Crystal  Space group  Case  Method  Remark  Highest Γ-point phonon frequency [cm-1]  observed
ZnSnTe$_{2}$  R$\bar{3}$m  -  DFT-PBEsol  without LO-TO splitting  145  -
ordered Si$_{0.5}$Ge$_{0.5}$  R$\bar{3}$m  +1% (0001) biaxial strain  DFT-PBE  without LO-TO splitting  458  Si0.5Ge0.5 (diamond-type random alloy, Fd-3m): highest zone-centre phonon = 490 cm⁻¹ (film, 300 K, Raman scattering)
rock-salt YN  -  -  DFT-PBE  without LO-TO splitting  176  -
WMoO6  P4/mmm  -  PET-OMat-S (machine-learned potential)  without LO-TO splitting  910  -
ZrTiO4  C2/m  +0.75% biaxial strain in the (010) plane  PET-OMat-S (machine-learned potential)  without LO-TO splitting  816  unstrained ZrTiO4 (alloy, Pbcn): highest zone-centre phonon = 799 cm⁻¹ (Raman spectroscopy)
AlNb$_{6}$SiC$_{4}$  P$\bar{6}$m2  -  DFT-PBEsol  without LO-TO splitting  674  -
SnTiSr$_{2}$O$_{6}$  P4/mbm  with the lattice vectors of Sr$_{2}$HfSnO$_{6}$  DFT-PBE  without LO-TO splitting  677  -
Ge$_{2}$SnTiO$_{6}$  P4/mmm  -  SevenNet-0 (machine-learned potential)  without LO-TO splitting  865  -
ordered W$_{0.5}$Mo$_{0.5}$  Cmme  -0.8% (001) biaxial strain  DFT-PBEsol  without LO-TO splitting  256  -
InSc$_{5}$N$_{6}$  P2/m  -  DFT-PBEsol  without LO-TO splitting  636  -
chalcopyrite MgSiN2  I-42d  -  DFT-PBEsol  without LO-TO splitting  866  MgSiN2 (wurtzite-derived orthorhombic, Pna21): highest zone-centre phonon = 1026 cm⁻¹ (powder, Raman)
ordered AlP$_{0.5}$Sb$_{0.5}$  P$\bar{4}$m2  +1.2% strain applied along the [100] axis  PET-OMat-S (machine-learned potential)  without LO-TO splitting  370  -
w-BN  -  +1.5% (0001) biaxial strain  PBE+D3(BJ)  without LO-TO splitting  1103  unstrained BN (hexagonal, P63/mmc): highest zone-centre phonon = 1370 cm⁻¹ (Lorentz oscillator parameters from literature infrared data)
CuNa$_{2}$CsS$_{2}$  P4mm  -  PET-MAD-S 1.6+D3(BJ) (machine-learned potential)  without LO-TO splitting  377  -
MoSSe  -  free-standing 2D crystal  DFT-PBE  without LO-TO splitting  429  -
3R-MoS2  R3m  +1.5% shear strain between [0001] and [11-20]  PBE+D3(BJ)  without LO-TO splitting  463  unstrained MoS2 (P63/mmc): highest zone-centre phonon = 470 cm⁻¹ (300 K, infrared reflectivity)
TiZrPb$_{2}$O$_{6}$  P4mm  -2.4% (001) biaxial strain  DFT-PBEsol  without LO-TO splitting  803  -
AlRu$_{2}$W  Fm$\bar{3}$m  -  SevenNet-l3i5 (machine-learned potential)  without LO-TO splitting  238  -
InGa5NAs5  P3m1  -  GFN1-xTB (tight binding)  without LO-TO splitting  462  -
ZrPCl  P$\bar{4}$m2  -  DFT-PBEsol  without LO-TO splitting  324  -
Co$_{2}$IrTa  P4/mmm  -  MACE-MPA-0 (machine-learned potential)  without LO-TO splitting  212  -
Ga-I  -  -3% (001) biaxial strain  DFT-PBEsol  without LO-TO splitting  251  unstrained Ga (Cmce): highest zone-centre phonon = 246 cm⁻¹ (Raman scattering)
SnZrS$_{4}$  Cmmm  -  DFT-PBE  without LO-TO splitting  365  -
AlGaMn$_{4}$C$_{2}$  P$\bar{6}$m2  -  MACE-MPA-0 (machine-learned potential)  without LO-TO splitting  488  -